DFT results

## Cd2ZnS2Te (I-4m2)
r2SCAN meta-GGA results
volume: 26 Å³ per atom

## Cd7 Mg1 S1 Se7 (No. 156), under biaxial strain of -1% in the (0001) plane
HSE06 hybrid DFT results
calculated band gap: 1.7 eV

## CaLiAs (I4/mmm)
PET-OMAD-S (machine-learned potential) results
elastic constant C44: 18.53 GPa
Poisson's ratio (Hill average): 0.230
longitudinal speed of sound in a polycrystal: 4.991 km/s
transverse speed of sound in a polycrystal: 2.957 km/s
elastic Debye temperature: 353.0 K

## Be2 Cd2 Hg1 Se5 (No. 160), using the Cd$_2$HgBe$_2$S$_5$ cell parameters
r2SCAN meta-GGA results
lowest optical phonon at the zone centre (negative if imaginary): -26.60 cm⁻¹

## Hf3 Rh1 (No. 225)
PET-OMat-S (machine-learned potential) results
volume: 19 Å³ per atom

## tetragonal lead(II) titanate, uniaxial strain ε = +0.75% along [110]
r2SCAN meta-GGA results
volume: 13 Å³ per atom
experimental value: unstrained PbTiO3 (P4mm): volume 12.68 Å³/atom (298 K, diffraction)

## Ag1 Sc1 Te2 (No. 160)
AM05 results
remark: doubtful: it includes the strain energy of another functional's geometry
formation energy: -0.8 eV per atom

## Al1 Ge1 O8 Y3 (No. 8)
DFT (PBEsol) results
remark: without LO-TO splitting
highest zone-center phonon: 714 cm⁻¹

## Pb3Mg2Se2Te3 (Imm2)
r²SCAN+rVV10 results
formation energy: -0.7 eV per atom

## B2 Ga2 P5 Sb1 (No. 8)
HSE06 hybrid DFT results
calculated smallest direct gap: 1.201 eV
hole mass (harmonic mean over directions): 0.343 m_e

## Ag6As2O6SeS (R3)
r2SCAN meta-GGA results
lowest optical phonon at the zone centre (negative if imaginary): 28.80 cm⁻¹

## chalcopyrite silver indium ditelluride, at a pressure of 0.5 GPa
HSE06 hybrid DFT results
change in volume: -1.209 %

## hexagonal zinc monosulfide, under +3% shear between [0001] and [11-20]
r2SCAN meta-GGA results
mean distance to the nearest neighbour: 2.330 Å
shortest distance from Zn to its first shell of neighbours: 2.330 Å
longest distance from Zn to its first shell of neighbours: 2.339 Å

## LaYMn2Rh2P4 (C222)
SCAN results
density of states within about 0.2 eV of the Fermi level: 0.405 states/eV per atom

## B1 Li2 O4 Sc1 (No. 82)
r2SCAN meta-GGA results
electron effective mass: 1.20 electron masses

## Ag2 Br6 Pb1 Sn1 (No. 8), under biaxial strain of +1% in the (001) plane
SevenNet-0 (machine-learned potential) results
volume: 39 Å³ per atom